| Compound | Symmetry | Method | Remark | Result | experiment |
|---|---|---|---|---|---|
| CdCuSb2 | Amm2 | HSE06 | doubtful: it includes the strain energy of another functional's geometry | ΔEf 0.11 eV atom⁻¹ | - |
| PdSO4 | C2/c | PBEsol | - | lattice parameter a 7.286 Å; unit-cell edge length b 6.414 Å; c-axis length 7.584 Å; mass per unit volume 3.871 g/cm^3; nearest-neighbor distance averaged over all atoms 1.579 Å; β (conventional cell) 101.4 ° | a = 7.84, b = 5.18, c = 7.91 Å (on the paper's own axes) |
| Ca2YAgSe4 | P2/m | MS0 | - | ΔEf -1.68 eV atom⁻¹ | - |
| Y3Tl3S3TeSe2 | Cm | PBEsol | - | average high-frequency dielectric constant 8.600; direction-averaged n(0) 2.933 | - |